Calculated properties

* Cu3 Ga2 (C2/m, #12): GGA-PBEsol bulk resistivity at room temperature 5.6 μΩ-cm
* Nb3 W5 (Im-3m, #229): r²SCAN bulk resistivity at room temperature 3.9 μΩ-cm
* C1 Hf2 N3 Nb2 (Pmmm, #47): r²SCAN bulk resistivity at room temperature 32.4 μΩ-cm
* MoTiSiGe3 (C2): GGA-PBEsol bulk resistivity at room temperature 48.5 μΩ-cm
* CaIrGe3 (I4mm): r²SCAN bulk resistivity at room temperature 31.6 μΩ-cm
* Al1 Ta2 (Fmmm, #69): GGA-PBEsol bulk resistivity at room temperature 19.9 μΩ-cm; vs measured: Al1 Ta2 (P42/mnm): resistivity 462 μΩ cm
* TiZrZn2 (Fm-3m): r²SCAN (remark: doubtful: two programs disagree under PBEsol) bulk resistivity at room temperature 31.5 μΩ-cm
* Ti5 Zn1 (P-6m2, #187): GGA-PBEsol bulk resistivity at room temperature 64.1 μΩ-cm
* Ag3In (P63/mmc), on the lattice of Pd3In: GGA-PBEsol bulk resistivity at room temperature 3.6 μΩ-cm
* Al1 Pt7 (Fm-3m, #225): r²SCAN bulk resistivity at room temperature 18.1 μΩ-cm
* Nb1 O1 (Pm-3m, #221), +0.5% axial strain in the [111] direction: r²SCAN bulk resistivity at room temperature 18.6 μΩ-cm; vs measured: unstrained Nb1 O1 (Pm-3m): resistivity 21 μΩ cm (295 K)
* S4 Sc2 Zr1 (Cmmm, #65): r²SCAN bulk resistivity at room temperature 48.4 μΩ-cm
* Au2 Sn1 Sr1 Zn1 (I-4m2, #119): GGA-PBEsol bulk resistivity at room temperature 27.3 μΩ-cm
* Sc1 Sn1 (Cmcm, #63): r²SCAN bulk resistivity at room temperature 26.5 μΩ-cm
* Pt2CuIn (Cmmm): GGA-PBEsol bulk resistivity at room temperature 6.4 μΩ-cm
* N4 Nb2 Ti1 Zr1 (Pmm2, #25): GGA-PBEsol bulk resistivity at room temperature 22.7 μΩ-cm